First-principles data

r²SCANh gives Ti15OsS32 (C2/m) an average volume per atom of 19.5 Å3/atom. r²SCAN predicts that Mg2PtSn (Pbca) (spin polarisation off) has an average volume per atom of 19.5 Å3/atom. r²SCAN+U predicts that LiMnB2O5 (P21/c) has an average volume per atom of 9.7 Å3/atom. r²SCAN+rVV10 predicts that Cu8Cd3ZrSn4Te8Se8 (Imm2) has an average volume per atom of 27.1 Å3/atom. r²SCAN predicts that Mn11Sn8 (Pnma) has an average volume per atom of 18.9 Å3/atom. Experiment gives LiPdAl2 (Fm-3m) a volume of 13.81 Å³/atom (diffraction). PBEsol predicts that LiPdAl2 (Fm-3m) has an average volume per atom of 13.8 Å3/atom. In the lab, GaS (P63/mmc) shows a volume of 21.57 Å³/atom (diffraction). optB86b-vdW predicts that β-GaS has an average volume per atom of 21.9 Å3/atom. r²SCAN gives HP-LaPdSn an average volume per atom of 24.0 Å3/atom. r²SCAN gives Tb2Pt9Ge3 (C2/c) an average volume per atom of 16.8 Å3/atom. r²SCAN+rVV10 predicts that AlTa2O6 (P42/mnm) has an average volume per atom of 10.6 Å3/atom. When SnO2 (P42/mnm) is measured, the volume is 11.92 Å³/atom (diffraction). r²SCAN+U predicts that rutile SnO2 (P42/mnm) (spin polarisation off) has an average volume per atom of 12.1 Å3/atom. r²SCAN+D4 predicts that SeF6 (R-3) has an average volume per atom of 13.4 Å3/atom. r²SCAN predicts that HfNbB3 (Cmcm) has an average volume per atom of 10.5 Å3/atom. r²SCAN gives Cu24Ti3Mo4TcSe32 (I-42m) an average volume per atom of 22.1 Å3/atom. r²SCAN+rVV10 gives AgZn2GaSe4 (I-42m) an average volume per atom of 23.4 Å3/atom. r²SCAN gives Ru2Pt3 (R-3m) an average volume per atom of 14.6 Å3/atom. r²SCAN predicts that Ti3C2Bi (P63/mmc) has an average volume per atom of 13.9 Å3/atom. r²SCAN gives SrGa2S4 (Fddd) an average volume per atom of 23.7 Å3/atom. r²SCAN predicts that Ti3Pd (P4/mmm) (no spin) has an average volume per atom of 16.0 Å3/atom. r²SCANh predicts that La11In8Ga12HfO48 (F222) (no spin) has an average volume per atom of 13.4 Å3/atom. r²SCAN predicts that CaHgCd2 (Cmcm) has an average volume per atom of 24.4 Å3/atom. r²SCAN+rVV10 gives spinel ZnGa2O4 (spin polarisation off) an average volume per atom of 10.2 Å3/atom. r²SCAN gives Zr2CSe MAX phase an average volume per atom of 16.5 Å3/atom. r²SCAN+rVV10 predicts that ScAuAl (P-62c) has an average volume per atom of 18.2 Å3/atom.